SrCa₂F₆ (Immm, orthorhombic)
functional: PET-MAD-S 1.6+D3(BJ) (machine-learned potential)
lowest zone-center optical phonon frequency (negative if imaginary): 133.0 cm^-1

rock-salt SnS (Fm-3m)
functional: LDA
cell volume per atom: 23.0 Å^3/atom
expt.: volume 24.39 Å³/atom (diffraction)